DFT results

According to r2SCAN+rVV10, h-BN-type magnesium oxide has a mean atomic volume of 10.9 A^3/atom. Experimentally, MgO (Fm-3m) has a volume of 9.34 Å³/atom (diffraction).

At the r2SCAN level, Pd3SrGe2 [Imma, no. 74] shows a calculated band-gap energy of 0.00 eV.